DFT-r2SCAN run on YScN2 (P4/mmm, #123), S(N) defect (next to 4 Sc and 2 Y), 1 in 16 finished: calculated width of the largest electronic gap close to EF = 0.385 eV, calculated occupied-unoccupied gap = 0.000 eV
DFT-PBE run on K2BaSi4 (Ima2), neutral K vacancy (10-fold site), 28-atom cell finished: mean radial displacement of the defect's first coordination shell (positive outward) = -0.063 angstrom, maximum host-atom displacement = 1.565 angstrom
DFT-PBEsol run on CdAl (R-3m), (10-10) surface, 4.3 Å film finished: average nearest-neighbour interatomic distance = 2.837 angstrom, vertical distance between the film's topmost and bottommost nuclei = 4.679 angstrom, closest atom–atom distance = 2.801 angstrom
HSE06@PBE run on 3R-MoTe2 (R3m, #160), sheet, 3 layers finished: calculated band gap = 1.35 eV [expt.: MoTe2 (P63/mmc): optical gap = 1.15 eV (film, 2 layers, 2 K, photoluminescence)]
DFT-PBEsol run on FeNiB2 (Pmn21), (010) surface, 10.4 Å film (remark: doubtful) finished: vacuum work function = 4.58 eV
DFT-PBE run on ordered In0.5Al1.5O3 (R3, #146), N(O) defect (4-fold site), 4.17% N finished: net μ_spin per cell = 1 Bohr magnetons, maximum atom-resolved spin moment = 0.498 Bohr magnetons
DFT-PBEsol run on TiSSe (P3m1, #156), sheet, 4 layers finished: average DOS within approximately ±0.2 eV of the Fermi level = 0.254 states/eV per atom
MACE-MPA-0 (machine-learned potential) run on SnGe2SiO8 (Cmm2, #35), neutral V(O) defect (next to 2 Ge and 1 Si), 24-atom cell, from the pure elements finished: defect formation enthalpy ΔHf = 4.29 eV
DFT-PBE run on NaS2 (I-42d, #122), neutral V(Na) defect (6-fold site), 24-atom cell, Na-rich finished: defect formation enthalpy ΔHf = 2.65 eV
SevenNet-l3i5 (machine-learned potential) run on VMoCo2Si2 (P-4m2, #115), neutral Co(V) defect, 24-atom cell, from the pure elements finished: defect formation enthalpy ΔHf = 1.19 eV
PET-OMat-S (machine-learned potential) run on Cd5S3Te2 (I-4m2) finished: formation enthalpy = -0.55 eV/atom
DFT (LDA) run on ZrGeSi (F222, #22), (110) face, 4.4 Å film finished: vacuum work function = 4.06 eV